Simulation summary

DFT-r2SCAN run on Sr₈Ca(001) surface in I4/mmm, film thickness 5.9 Å finished: work function = 2.42 eV
DFT (LDA) run on TiSnO₄ in I4₁md (remark: doubtful: it includes the strain energy of another functional's geometry) finished: energy of mixing from SnO2 and TiO2 in the P42/mnm structure = 44.73 meV/atom
DFT-PBEsol run on TiNbCo₄Al₂ in P-4m2, point defect Ta_Nb, 1/4 substitution finished: density of states within about 0.4 eV of the Fermi level = 0.823 states/eV per atom
DFT-r2SCAN run on Fe₂MnGeN(100) surface in I4/mcm, film thickness 5.1 Å (remark: not the ground state) finished: density of states within about 0.2 eV of the Fermi level = 0.544 states/eV per atom, spin polarisation near the Fermi level = -15.74 %, largest spin moment on one atom = 3.383 μB
DFT-HSE06 run on ZnSiO3 in Pnma, In substituting for Si, 25% In finished: calculated widest gap near the Fermi level = 2.360 eV, calculated gap between filled and empty levels = 1.529 eV, net spin moment of the cell = 1 μB, largest spin moment on one atom = 0.438 μB
rSCAN run on monoclinic wolframite ScNbO₄ finished: calculated widest gap near the Fermi level = 3.980 eV, calculated gap between filled and empty levels = 3.980 eV; vs observed: band gap = 4.8 eV (monoclinic wolframite-type, powder, UV-vis diffuse reflectance)
DFT-PBEsol run on Ti₅Se₄ in I4/m, point defect W_Ti (7-fold site), 1/15 substitution finished: substitution energy = 1.83 eV
vdW-DF-cx run on SrNi3Al2 in P6/mmm finished: density of states within about 0.4 eV of the Fermi level = 0.459 states/eV per atom
DFT-r2SCAN run on Cd2HgAsI3 in Pm, Cu substituting for Cd (site 2 of 2), 1 in 8 finished: lattice constant a = 7.433 Å, lattice constant b = 4.449 Å, lattice constant c = 7.994 Å, mean distance from the doped site to its 4 nearest neighbours = 2.571 Å, change in volume per atom = -3.093 %
GAM run on V₂O₅ in P-1, point defect Ca_V (5-fold site), 1/8 substitution (remark: doubtful) finished: calculated widest gap near the Fermi level = 0.523 eV; vs observed: undoped V2O5 (Pmmn): optical gap = 2.31 eV (powder, diffuse reflectance)
DFT-PBEsol run on ZrIrAs(11-20) surface in P-6m2, film thickness 6.5 Å finished: surface energy = 1.93 J/m2
BEEF-vdW run on Sr2Pd4GeAs3 in P-4m2, neutral Pd vacancy (site 1 of 3), 30-atom cell finished: density of states within about 0.4 eV of the Fermi level = 0.532 states/eV per atom
DFT-HSE06 run on CaCo₂Si₂N(100) surface in I4/mmm, film thickness 7.4 Å finished: density of states within about 0.2 eV of the Fermi level = 0.299 states/eV per atom
DFT-HSE06 run on Tl₂MnSnBr₆ in R-3 finished: energy of formation = -1.05 eV/atom
DFT-r2SCAN run on La₂Cu₉Mn₃P₇ in P-6, point defect Sb_P (next to 3 Cu and 6 Mn), 1/14 substitution (remark: not the ground state) finished: lattice constant a = 9.698 Å, lattice constant c = 3.915 Å, mean distance from the doped site to its 9 nearest neighbours = 2.747 Å, change in volume per atom = 2.081 %
DFT-r2SCAN run on Hg2SSe in I-42d, Bi substituting for Se, 1 in 10 finished: substitution energy = 1.80 eV
vdW-DF-cx run on Rb₃PtH₅ in P4/mbm, neutral point defect Rbᵢ, 36-atom host supercell (remark: doubtful: the moment doesn't fit the electron count, so bands are partly filled on this k-mesh) finished: net spin moment of the cell = 0.507 μB, largest spin moment on one atom = 0.062 μB
DFT-HSE06 run on VB₃ in C2/m finished: density of states within about 0.4 eV of the Fermi level = 0.134 states/eV per atom
DFT-HSE06 run on WCo₂Pt(100) surface in I-4m2, film thickness 5.5 Å finished: net moment = 1.01 μB/atom
DFT-r2SCAN run on Cd₅SeTe₄(100) surface in I-4m2, film thickness 6.8 Å finished: mean distance to the nearest neighbour = 2.744 Å, distance between the film's outermost nuclei = 5.058 Å, shortest distance between two atoms = 2.624 Å
DFT-PBEsol run on La₆SbBi₂As₃ in C2 finished: density of states within about 0.4 eV of the Fermi level = 0.234 states/eV per atom, energy of mixing from La6SbBi5 and La6SbAs5 in the C2/m structure = 23.11 meV/atom
LAK run on CdAlAsSe(11-20) surface in R3m, film thickness 6.2 Å (remark: doubtful: it includes the strain energy of another functional's geometry) finished: surface energy = 0.59 J/m2
DFT-PBEsol run on CsRbTlSb(100) surface in Imm2, film thickness 6.9 Å finished: work function = 2.53 eV
r²SCAN+SOC run on Ti2PtSi2 in P4/mbm, (100) surface, 6.2 Å film finished: density of states within about 0.2 eV of the Fermi level = 0.604 states/eV per atom